compound	symmetry	system	functional	result	observed
ordered Si$_{2.5}$Ge$_{0.5}$N$_{4}$	Pm	(001)-plane biaxial strain: +4.5%	GFN1-xTB (tight binding)	computed band gap 3.28 eV	-
KHgCl3	Pm-3m	at 0.5 GPa	DFT-LDA	computed band gap 0.00 eV	-
GeS	Pnma	on the lattice of GeSe	rev-vdW-DF2	computed smallest valence-to-conduction band gap at the same k-point 1.526 eV	unstrained GeS (Pnma): smallest direct gap 1.59 eV (single crystal, 295 K, photoreflectance)
Nd$_{2}$CuO$_{4}$	I4/mmm	-	MACE-MPA-0 (machine-learned potential)	average volume per atom 13.9 Å3/atom	volume 13.53 Å³/atom (diffraction)
Al$_{6}$P$_{5}$As	P$\bar{4}$m2	pressurized to 2 GPa	GGA-PBEsol	computed band gap 1.25 eV	-
MgCu2-type Pt$_{2}$Y	-	-	r²SCAN	average volume per atom 18.7 Å3/atom	volume 18.22 Å³/atom (diffraction)
Sn$_{2}$SeH$_{2}$	C2/m	-	DFT-LDA	computed band gap 0.38 eV	-
PtS$_{2}$	P$\bar{3}$m1	-	PBE+D3(BJ)	Voigt–Reuss–Hill shear modulus 49.18 GPa; Hill Young's modulus E$_{H}$ 116.3 GPa; C11 231.1 GPa; C12 65.16 GPa; C13 31.60 GPa; C33 38.41 GPa	-